DFT results

compound & symmetry & case & theory & remark & result & measured \\
\hline
CsGaTe$_2$ & No. 84 & - & r²SCAN & - & hole effective mass (harmonic mean over directions) 1.653 m_0; Hill-averaged shear modulus G$_H$ 2.94 GPa; Young's modulus E in the Hill approximation 7.65 GPa; relative energy vs. the C2/c polymorph 44.54 meV/atom; Hill-averaged Poisson ratio 0.299 & - \\
Sc$_2$Se$_3$ & No. 62 & - & SevenNet-l3i5 (machine-learned potential) & - & bulk modulus B$_0$ 70 GPa & - \\
LaLuO3 & R-3 & - & HSE06 & - & calculated band gap 5.40 eV & LaLuO3 (Pnma): optical gap = 5.6 eV (at an unstated temperature, on a single crystal) \\
CaSb$_2$HfO$_6$ & No. 146 & - & PBEsol & - & hole effective mass (harmonic mean over directions) 4.647 m_0 & - \\
ordered W$_{0.5}$Mo$_{0.5}$Si & No. 44 & - & HSE06 & - & calculated band gap 0.00 eV & - \\
Zn$_2$GaPN$_4$ & No. 82 & (001) biaxial strain, ε = +2% & HSE06 & - & calculated lowest direct band-gap energy E$_{dir}$ 4.298 eV; elastic strain energy 6.517 meV/atom; ⟨σ$_∥$⟩ (tension positive) 4.805 GPa & - \\
SrPtTe & No. 109 & - & PBEsol & - & N(E) within ~0.2 eV of E$_F$ 0.260 states/eV per atom; Hill-averaged shear modulus G$_H$ 22.14 GPa; Young's modulus E in the Hill approximation 60.29 GPa; stiffness matrix element C11 102.8 GPa; stiffness matrix element C12 40.46 GPa; stiffness matrix element C13 59.27 GPa & - \\
MgSbSeSI & C2/m & - & r²SCAN & - & average electron effective mass 0.38 m_0 & - \\
Y4Sn2N & I4/mmm & on the lattice of Y4Ge2N & HSE06 & - & calculated band gap 0.00 eV & - \\
BaLaGa2Ge2 & P-3m1 & - & HSE06 & - & N(E) within ~0.2 eV of E$_F$ 0.463 states/eV per atom & - \\
CuZnGa & No. 189 & - & PET-OMat-S (machine-learned potential) & - & bulk modulus B$_0$ 80 GPa & - \\
MnRuSn$_4$ & No. 97 & - & mBEEF & doubtful: it includes the strain energy of another functional's geometry & ΔH$_{mix}$ relative to MnSn$_2$ (I4/mcm) and RuSn$_2$ (I4/mcm) -50.97 meV/atom & - \\
marcasite-type FeSe2 & Pnnm & - & TPSSh & - & calculated lowest direct band-gap energy E$_{dir}$ 1.873 eV & - \\
LiZn2GaS4 & I-42m & - & HSE06 & - & calculated band gap 3.68 eV & - \\
ordered ZnS$_{0.5}$Se$_{0.25}$Te$_{0.25}$ & No. 121 & - & vdW-DF-C09 & - & atomic volume 22.7 Å³/atom & - \\
ZrHf2Se4Te2 & P3m1 & - & rVV10 & - & bulk modulus B$_0$ 32 GPa & - \\
Cd2Zn3Te5 & R3m & - & PET-OMAD-S (machine-learned potential) & - & lowest optical phonon frequency at Γ (imaginary shown as negative) 24.14 cm^-1; average lattice thermal conductivity at 300 K 3.836 W m⁻¹ K⁻¹; lattice thermal conductivity κ$_⊥$ (normal to c) at 300 K 4.303 W m⁻¹ K⁻¹; isotropic average of the lattice thermal conductivity tensor at 300 K in the absence of isotopic disorder 3.913 W m⁻¹ K⁻¹ & - \\
Th$_2$N$_2$ClF & No. 160 & - & r²SCAN & - & calculated band gap 2.29 eV & - \\
V$_3$Mn$_2$Co & No. 123 & - & PET-OMat-S (machine-learned potential) & - & atomic volume 11.9 Å³/atom & - \\
Mg4S2SeTe & R3m & - & r2SCAN0 & - & calculated lowest direct band-gap energy E$_{dir}$ 3.235 eV & - \\
ordered Zr$_{0.5}$Ti$_{0.5}$NbN$_2$ & No. 47 & - & PBEsol & - & E$_{form}$ -1.53 eV atom⁻¹ & - \\
MgAgZn$_2$ & No. 123 & - & PBEsol & without LO-TO splitting & highest optical phonon frequency at Γ 260 cm^-1 & - \\
MnFe2Si & Fm-3m & +1.5% uniaxial strain along [001], other dimensions held & MS0 & - & net magnetic moment μ 0.75 Bohr magnetons per atom & unstrained MnFe2Si (Fm-3m): saturation moment per atom = 0.625 μB (isothermal magnetization at 100 K) \\
rock-salt GaTe & No. 225 & - & PBEsol & - & N(E) within ~0.2 eV of E$_F$ 0.388 states/eV per atom; Fermi-surface average of v$_F$ 11.72 10⁵ m/s & - \\
In$_2$Te$_5$ & No. 12 & [010] axis strained uniaxially by +0.75% & HSE06+D3(BJ) & - & lowest optical phonon frequency at Γ (imaginary shown as negative) 17.82 cm^-1 & - \\
Pt$_2$Ag$_3$ & No. 166 & - & LDA & doubtful: it includes the strain energy of another functional's geometry & E$_{form}$ -0.02 eV atom⁻¹ & - \\
Sc$_2$CaSnO$_6$ & No. 146 & - & LDA & doubtful: it includes the strain energy of another functional's geometry & E$_{form}$ -3.26 eV atom⁻¹ & - \\
Lu$_2$Ir$_3$Ga & No. 166 & - & r²SCAN & - & N(E) within ~0.2 eV of E$_F$ 0.532 states/eV per atom; isotropically averaged Drude plasma energy 4.151 eV; ħω_p,ab 3.312 eV; intraband plasma energy for polarisation parallel to the c axis 5.454 eV; bulk resistivity × MFP, directional mean 14.17 10⁻¹⁶ Ω m²; ρλ perpendicular to the c-axis 19.51 10⁻¹⁶ Ω m² & - \\
2H-WSe$_2$ & - & [11$\bar{2}$0] axis strained uniaxially by +0.5% & rev-vdW-DF2 & - & elastic strain energy 0.178 meV/atom; uniaxial stress (tension positive) 0.890 GPa & - \\
ordered ThSi$_{0.75}$Ge$_{0.25}$Se & No. 12 & - & r²SCAN & - & D$_{calc}$ 8.138 g/cm³; mean nearest-neighbour (NN) spacing 2.957 Å; unit-cell edge length a 5.682 Å; cell length b 17.71 Å; lattice parameter c 5.682 Å; angle β between the conventional lattice vectors a and c 90.18 ° & - \\
InTiPt$_6$ & No. 123 & - & r²SCAN & - & D$_{calc}$ 17.73 g/cm³; mean nearest-neighbour (NN) spacing 2.754 Å; unit-cell edge length a 3.965 Å; lattice parameter c 7.940 Å; ⟨d$_{NN}$⟩ (In site, 12-fold coordination) 2.852 Å & - \\
Sc$_4$Te$_3$ & No. 166 & - & SCAN & - & N(E) within ~0.2 eV of E$_F$ 0.701 states/eV per atom & - \\